{"formula": "LaIrAs", "sg": "I4₁md, No. 109", "case": "-4.5% uniaxial strain parallel to [100]", "xc": "r²SCAN", "remark": "doubtful: the average over energy may be far from the value at the Fermi level itself, and can even change the other way", "density of states within about 0.2 eV of the Fermi level [states/eV per atom]": 0.515}
{"formula": "NbMoCu₃Al₃", "sg": "Pmm2, No. 25", "case": "+2.4% [001] uniaxial strain, lateral dimensions fixed", "xc": "LDA", "density of states within about 0.2 eV of the Fermi level [states/eV per atom]": 0.590}
{"formula": "Nb₃TaVN₅", "sg": "Cm, No. 8", "case": "(001) in-plane biaxial strain of +1%", "xc": "GGA-PBEsol", "energy relative to the unstrained cell [meV/atom]": 4.253, "mean in-plane stress, positive in tension [GPa]": 6.859}
{"formula": "Cu₄RuAl₅", "sg": "P4/mmm, No. 123", "xc": "r²SCAN", "formation energy [eV per atom]": -0.35}
{"formula": "C₂H₇ClN₄O₅", "sg": "P2₁/c, No. 14", "case": "at a pressure of 6 GPa", "xc": "HSE06+D3(BJ)", "volume [Å³ per atom]": 7.8}
{"formula": "ordered Sn₀.₂₅Ge₀.₇₅Se", "sg": "Pmmm, No. 47", "xc": "PET-OMAD-S (machine-learned potential)", "formation energy [eV per atom]": -0.28}
{"formula": "Hf₄S", "sg": "Pm3̄m, No. 221", "xc": "HSE", "density of states within about 0.2 eV of the Fermi level [states/eV per atom]": 0.422}
{"formula": "MgLa3O", "sg": "Pm-3m", "case": "+2% uniaxial strain along [001], other dimensions held", "xc": "OFR2", "density of states within about 0.2 eV of the Fermi level [states/eV per atom]": 0.801}
{"formula": "Ca₂PbI₆", "sg": "P3̄1m, No. 162", "xc": "PET-OMat-S+D3(BJ) (machine-learned potential)", "remark": "without LO-TO splitting", "highest zone-center phonon [cm⁻¹]": 189}
{"formula": "MgHg₃S₂Se₂", "sg": "R3m, No. 160", "xc": "r²SCAN", "volume [Å³ per atom]": 27.0}
{"formula": "MoNb2Si3Ge3", "sg": "C2", "xc": "r2SCAN+SOC", "density of states within about 0.2 eV of the Fermi level [states/eV per atom]": 0.298}
{"formula": "Sr₂Ta₂O₇", "sg": "Cmc2₁, No. 36", "xc": "SevenNet-l3i5 (machine-learned potential)", "volume [Å³ per atom]": 14.4, "measured": "volume 13.84 Å³/atom (diffraction)"}
{"formula": "ordered Cs₀.₅Rb₀.₅F₂", "sg": "I4₁/amd, No. 141", "xc": "PET-MAD-S 1.6 (machine-learned potential)", "formation energy [eV per atom]": -1.86}
{"formula": "Pd₅Ni", "sg": "P6̄2m, No. 189", "xc": "GGA-PBEsol", "volume [Å³ per atom]": 14.0}
{"formula": "ZrNiCuSi₂", "sg": "I4̄m2, No. 119", "xc": "LDA", "formation energy [eV per atom]": -0.76}
{"formula": "Ba₅Ga₅Sn", "sg": "P6̄m2, No. 187", "xc": "r²SCAN", "density of states within about 0.4 eV of the Fermi level [states/eV per atom]": 0.361}
{"formula": "Ti3Co2Au3", "sg": "P-62m", "case": "+3.38% shear strain between [11-20] and [0001]", "xc": "r²SCAN", "mean distance to the nearest neighbour [Å]": 2.556, "shortest distance from Ti to its first shell of neighbours [Å]": 2.483}
{"formula": "anatase TiO₂", "case": "applied [001]–[110] shear of +2.25%", "xc": "vdW-DF-cx", "electron effective mass [electron masses]": 0.55, "measured": "unstrained TiO2 (anatase, I41/amd): electron mass 1 m_e (approximate)"}
{"formula": "Ti2Zr2CN3", "sg": "R-3m", "xc": "PET-MAD-S 1.6 (machine-learned potential)", "lowest optical phonon at the zone centre (negative if imaginary) [cm⁻¹]": 135.3}
{"formula": "Na5HF4", "sg": "C2/m", "case": "+1% biaxial strain in the (010) plane", "xc": "GLLB-SC", "calculated band gap [eV]": 8.64}
{"formula": "Ga₂AlB₂N₅", "sg": "Imm2, No. 44", "case": "applied [010]–[001] shear of +5.4%", "xc": "r²SCAN", "remark": "doubtful", "hole mass (harmonic mean over directions) [m_e]": 0.809}
{"formula": "FePtGa₂", "sg": "P4/mmm, No. 123", "xc": "r²SCAN", "remark": "doubtful: it relaxed to a cell whose proportions differ from the given one's by over 8%", "magnetic moment [μB per atom]": 0.56}
{"formula": "C₁₃H₁₁Br₂N₂Sb", "sg": "Cm, No. 8", "case": "at a pressure of 4 GPa", "xc": "GGA-PBEsol", "lowest optical phonon at the zone centre (negative if imaginary) [cm⁻¹]": 65.37, "mean electronic relative permittivity": 4.574, "long-wavelength refractive index (mean over directions)": 2.139}
{"formula": "YPt₂P₂", "sg": "P4/nmm, No. 129", "xc": "r²SCAN", "formation energy [eV per atom]": -1.02}
{"formula": "Pd₆BiTe₂", "sg": "I4mm, No. 107", "xc": "r2SCAN+rVV10+SOC", "volume [Å³ per atom]": 19.3}
{"formula": "Ba4TeSI2", "sg": "P2/m", "xc": "GGA-PBEsol", "density of states within about 0.4 eV of the Fermi level [states/eV per atom]": 0.455}
{"formula": "NiAg₃Cu₄", "sg": "P2/m, No. 10", "xc": "SevenNet-0 (machine-learned potential)", "remark": "without LO-TO splitting", "highest zone-center phonon [cm⁻¹]": 238}
{"formula": "L12 PuAl₃", "case": "(001) in-plane biaxial strain of +1.5%", "xc": "HSE", "calculated band gap [eV]": 0.00}
{"formula": "Sr₅Bi₂OSe", "sg": "P4/mmm, No. 123", "xc": "SevenNet-0 (machine-learned potential)", "elastic constant C44 [GPa]": 1.61, "Poisson's ratio (Hill average)": 0.388, "longitudinal speed of sound in a polycrystal [km/s]": 2.963, "transverse speed of sound in a polycrystal [km/s]": 1.266, "elastic Debye temperature [K]": 133.4}
{"formula": "Sn₂GePb", "sg": "I4̄2d, No. 122", "case": "+0.75% uniaxial strain parallel to [001]", "xc": "r²SCAN", "lattice constant a [Å]": 6.440, "lattice constant c [Å]": 12.88, "density [g/cm³]": 6.432, "mean distance to the nearest neighbour [Å]": 2.735, "shortest distance from Pb to its first shell of neighbours [Å]": 2.910, "longest distance from Pb to its first shell of neighbours [Å]": 2.910}
{"formula": "WAg₅Zn₄", "sg": "P4/mmm, No. 123", "xc": "HSEsol", "density of states within about 0.2 eV of the Fermi level [states/eV per atom]": 0.292}
{"formula": "C₇H₄Br₂O", "sg": "P2₁/m, No. 11", "case": "(010) in-plane biaxial strain of +3%", "xc": "HSE06+D3", "longest distance from H to its first shell of neighbours [Å]": 1.084, "strain normal to the (010) plane [%]": -1.398}